First-principles data

crystal  space group  functional  remark  E_form [eV/atom]  measured
RaSrSTe  #160  DFT-r2SCAN  -  -2.15  -
InAsO₄  #14  DFT-PBEsol  -  -1.43  InAsO4 (phase not stated): formation enthalpy = -233.8 kcal/mol (298 K)
CaCrF₆  #166  rSCAN  doubtful: it includes the strain energy of another functional's geometry  -3.25  -
CaFeNiSi2  I-4m2  DFT-PBEsol  -  -0.62  -
VMnPd6  P4/mmm  OFR2  -  -0.28  -
MgB₂O₄  #87  DFT-HSE06  -  -2.52  -
CaSbO3  R-3  PBEsol+D3(BJ)  doubtful: it includes the strain energy of another functional's geometry  -2.17  -
V2TiSi2C5  P3m1  MS1  doubtful: it includes the strain energy of another functional's geometry  0.05  -
Pd₂AuAl  #123  SCAN  doubtful: it includes the strain energy of another functional's geometry  -0.71  -
AgCu₄NiSn₂  #6  DFT-PBEsol  -  -0.02  -
CdAs₂  #33  LAK  doubtful: it includes the strain energy of another functional's geometry  -0.18  CdAs2 (I4122): formation enthalpy = -23.4 kJ/mol (emf of a molten-salt cell)
HfCrNb₂C₄  #12  DFT-r2SCAN  doubtful: it includes the strain energy of another functional's geometry  -0.59  -